1. Ca2CuAu4Ge3 (space group #115): r2SCAN meta-GGA Ca 3d projected DOS at the Fermi level (states/eV per Ca atom) 0.28, Cu 3d projected DOS at the Fermi level (states/eV per Cu atom) 0.097, Au 5d projected DOS at the Fermi level (states/eV per Au atom) 0.12, Ge 4s projected DOS at the Fermi level (states/eV per Ge atom) 0.057, Ge 4p projected DOS at the Fermi level (states/eV per Ge atom) 0.48
2. In5Sn2Bi5 (space group #12), 119Sn Mössbauer parameters: r2SCAN+rVV10 δ(Sn) relative to CaSnO3 or SnO2 2.76 mm/s, QS(Sn) 0.37 mm/s, Sn-site V_zz -4.20 ×10²¹ V/m², tin electric field gradient (EFG) asymmetry parameter 0.58
3. Nb5S8 (space group #12): r2SCAN+rVV10 shortest Nb–S distance 2.45 Å
4. AuGaTe3 (space group #2): r2SCAN+rVV10 E_form -0.15 eV atom⁻¹
5. ZrTiSbP (space group #186): r2SCAN meta-GGA real relative permittivity (n² − k²) at 633 nm 4.9, imaginary part of the dielectric constant at a wavelength of 633 nm 18
6. FeAs2 (space group #58): r2SCAN meta-GGA electron density-of-states effective mass 2.4 mₑ, conduction band effective density of states N_c at 300 K 9.6e+19 per cm³, splitting between the lowest and second-lowest conduction bands 0.33 eV, hole effective mass m_h* 2.0 mₑ, valence band DOS mass 6.9 mₑ, N_v at 300 K 4.6e+20 per cm³
7. Zr2Nb3Ga4 (space group #14): r2SCAN meta-GGA plasma frequency ω_p 2.27 eV, Fermi-surface rms average of v_F 2.48 ×10⁵ m/s, bulk resistivity × electron mean free path 25.9 ×10⁻¹⁶ Ω m², minimum plasma frequency 1.90 eV, ħω_p (max) 2.56 eV, resistivity–mean free path product along the best axis 20.2 ×10⁻¹⁶ Ω m²
8. Sn4SbP2 (space group #166): r2SCAN+rVV10 reflectance at a wavelength of 450 nm 79 %, reflectance at a wavelength of 550 nm 76 %, reflectance at a wavelength of 633 nm 76 %, reflectance at a wavelength of 650 nm 76 %
9. SrAuZnGa2 (space group #119): r2SCAN meta-GGA compression modulus 68 GPa
10. La2ZnHfO6 (space group #148): r2SCAN meta-GGA O-site V_zz -1.92 ×10²¹ V/m², oxygen electric field gradient (EFG) asymmetry parameter 0.83, absolute value of eQV_zz/h at the oxygen nucleus 1.19 MHz, max. NQR freq. (O) 0.323 MHz
11. Sr2Zn2In (space group #15): r2SCAN meta-GGA Sr-site V_zz 4.15 ×10²¹ V/m², strontium electric field gradient (EFG) asymmetry parameter 0.51, absolute value of eQV_zz/h at the strontium nucleus 30.6 MHz, max. NQR freq. (Sr) 4.99 MHz, Zn-site V_zz 2.40 ×10²¹ V/m², zinc electric field gradient (EFG) asymmetry parameter 0.46
12. Ag3Zn2Ga4 (space group #156): r2SCAN meta-GGA 4d-projected electron count per Ag site in the occupied bands 9.8, normalized first moment of the occupied Ag 4d projected density of states about E_F -5.43 eV, 3d-projected electron count per Zn site in the occupied bands 10, normalized first moment of the occupied Zn 3d projected density of states about E_F -7.68 eV, 4s-projected electron count per Ga site in the occupied bands 1.3, normalized first moment of the occupied Ga 4s projected density of states about E_F -5.84 eV
13. MnHCl3 (space group P-1): r2SCAN+U+rVV10 m_e* along a 0.82 mₑ
14. MgZn2S3 (space group #44): r2SCAN meta-GGA shortest Zn–S distance 2.34 Å, shortest Mg–S distance 2.43 Å
15. MgZr2S4 (space group P2/m): r2SCAN meta-GGA Mg-site V_zz -0.89 ×10²¹ V/m², magnesium electric field gradient (EFG) asymmetry parameter 0.19, absolute value of eQV_zz/h at the magnesium nucleus 4.29 MHz, max. NQR freq. (Mg) 1.28 MHz
16. La3Au4Zn4 (space group #71): r2SCAN meta-GGA DOS(E_F) (with SOC) 0.64 per eV per atom
17. MnFeNi6 (space group #123): r2SCAN meta-GGA volume 11.0 Å³/atom
18. Hf4Co3Cu (space group #25): r2SCAN meta-GGA Cu-site V_zz 5.61 ×10²¹ V/m², copper electric field gradient (EFG) asymmetry parameter 0.45, absolute value of eQV_zz/h at the copper nucleus 29.8 MHz, max. NQR freq. (Cu) 15.4 MHz
19. Bi2ZnO4 (space group C2/m): r2SCAN+rVV10 2p-projected electron count per O site in the occupied bands 5.1, mean energy of the filled oxygen 2p states measured from the valence band edge -2.93 eV
20. Pt2AgGa (space group #123): r2SCAN meta-GGA compression modulus 177 GPa
21. Ba2In2Sn3 (space group #12): r2SCAN meta-GGA (remark: metallic, and in good metals electrons carry most of the heat) ratio of bulk to shear moduli (K/G) 1.85, longitudinal sound velocity 3.16 km/s, shear sound velocity 1.77 km/s, average sound speed v_avg 1.97 km/s, characteristic Debye temperature Θ 184 K, minimum lattice thermal conductivity 0.37 W m-1 K-1
22. Li2MnO2 (space group #164): r2SCAN+U Li-site V_zz 0.072 ×10²¹ V/m², lithium electric field gradient (EFG) asymmetry parameter 0.04, absolute value of eQV_zz/h at the lithium nucleus 0.069 MHz, max. NQR freq. (Li) 0.035 MHz, Mn-site V_zz -0.29 ×10²¹ V/m², manganese electric field gradient (EFG) asymmetry parameter 0.33
23. delta′-NbN: r2SCAN meta-GGA plasma frequency ω_p 3.10 eV, Fermi-surface rms average of v_F 4.76 ×10⁵ m/s, bulk resistivity × electron mean free path 25.1 ×10⁻¹⁶ Ω m², minimum plasma frequency 2.92 eV, ħω_p (max) 3.42 eV, resistivity–mean free path product along the best axis 20.0 ×10⁻¹⁶ Ω m² [experiment: NbN (Fm-3m): plasma energy 9.15 eV (film, Drude-Lorentz fit to a published dielectric function)]
24. Ni2VS4 (space group Imma): r2SCAN meta-GGA E_form -0.74 eV atom⁻¹